Computed values

Al4C4Si in P63mc, +1% uniaxial strain along [0001]
functional: HSE06
theoretical smallest valence-to-conduction band gap at the same k-point: 2.710 eV
E_strain: 1.330 meV atom⁻¹
uniaxial tensile stress (negative in compression): 3.916 GPa
measured: unstrained Al4C4Si (hexagonal wurtzite-type Al4C4Si, P63mc): smallest direct gap 3.2 eV (phase modulated spectroscopic ellipsometry)

Cd2CuC10N4O8H14Cl4 in P-1
functional: PET-OMat-S (machine-learned potential)
bulk elastic modulus: 15 GPa

HfZr2VN4 in C2
functional: PBEsol
DOS near EF (about ±0.4 eV): 0.443 states/eV per atom
spin polarisation near the Fermi level: 19.26 %
maximum site-projected spin moment: 1.020 Bohr magnetons

Zr5In2Pb in I4/mmm
functional: TM
DOS near EF (about ±0.2 eV): 0.887 states/eV per atom

AgCuK2Te2 in P-6m2
functional: AM05
theoretical band-gap energy: 0.64 eV

HfZrZn4 in Immm
functional: r2SCAN
formation enthalpy: -0.31 eV atom⁻¹

Ni5IrGe3 in Amm2
functional: PBEsol+DMFT
largest screened d-shell local moment in the paramagnetic phase: 0.054 Bohr magnetons
largest equal-time local magnetic moment of any d shell: 0.977 Bohr magnetons
m*/m_band: 1.264

A15 Nb3Pt in Pm-3n, -2% biaxial strain in the (110) plane
functional: r2SCAN
ρ: 11.62 g cm⁻³
average nearest-neighbour interatomic distance: 2.635 angstrom
distance from platinum to the closest atom in its first coordination shell: 2.846 angstrom
longest Pt bond length in the first coordination shell: 2.923 angstrom
(110) out-of-plane strain: 1.983 %
measured: unstrained Nb3Pt (Pm-3n): density 11.5 g/cm³

Ba2BiKO5 in Immm, -1% biaxial strain in the (010) plane
functional: PBEsol
E_strain: 2.007 meV atom⁻¹
average of the two in-plane principal stresses (tension taken as positive): -1.750 GPa

C20H14F4O4 in P-1, at 1 GPa
functional: HSE06+D3(BJ)
theoretical smallest valence-to-conduction band gap at the same k-point: 3.520 eV

RuTa7 in I4/mmm
functional: r2SCAN
atomic volume: 17.3 Å3/atom

Br5ClRb2Ti in I4mm
functional: PET-OMAD-S (machine-learned potential)
atomic volume: 30.7 Å3/atom

Au3Cd in I4/mmm, +2% uniaxial strain along [110]
functional: PBEsol+SOC
DOS near EF (about ±0.2 eV): 0.310 states/eV per atom
Fermi velocity averaged over the Fermi surface: 12.03 10⁵ m/s

eta-AuSn4 in Ccce, +5.4% shear strain between [001] and [100]
functional: SevenNet-l3i5 (machine-learned potential)
E_strain: 1.895 meV atom⁻¹
shear stress τ: 0.428 GPa

V6TaMn in Cmmm
functional: PET-OMat-S (machine-learned potential)
lowest zone-center optical phonon frequency (negative if imaginary): 105.7 cm⁻¹

Co2Ge2Nb in I4/mmm
functional: PET-OMat-S (machine-learned potential)
formation enthalpy: -0.16 eV atom⁻¹

La2Cu2PbSn in P-6m2, +1.6% biaxial strain in the (0001) plane
functional: PET-OMAD-S (machine-learned potential)
remark: doubtful: it relaxed to a cell whose proportions differ from the given one's by over 8%
atomic volume: 24.4 Å3/atom

CdZnGeO4 in P2/m
functional: MACE-MPA-0 (machine-learned potential)
bulk elastic modulus: 154 GPa

CrFe2Ni5 in I4/mmm, -2% biaxial strain in the (001) plane
functional: PBEsol+DMFT
largest screened d-shell local moment in the paramagnetic phase: 1.869 Bohr magnetons
largest equal-time local magnetic moment of any d shell: 2.406 Bohr magnetons

ordered Y3Sc0.5Al0.5N4 in P2/m
functional: r2SCAN
ρ: 5.519 g cm⁻³
average nearest-neighbour interatomic distance: 2.355 angstrom
unit-cell edge length a: 5.857 angstrom
b: 3.364 angstrom
cell parameter along the c axis: 11.12 angstrom
conventional unit cell angle β: 99.80 °

Al4Co5NiTi2 in I4/mmm, +0.5% uniaxial strain along [001]
functional: HSE06
atomic volume: 11.8 Å3/atom

IrAl8 in I4/mmm, -1.5% biaxial strain in the (110) plane
functional: HISS
atomic volume: 14.9 Å3/atom

HgN6 in P21/c
functional: rev-vdW-DF2
remark: doubtful
CBM effective mass: 6.67 m_0

Co3Pd5 in P4/mmm, +3% biaxial strain in the (001) plane
functional: PET-OMat-S (machine-learned potential)
E_strain: 13.71 meV atom⁻¹
average of the two in-plane principal stresses (tension taken as positive): 4.926 GPa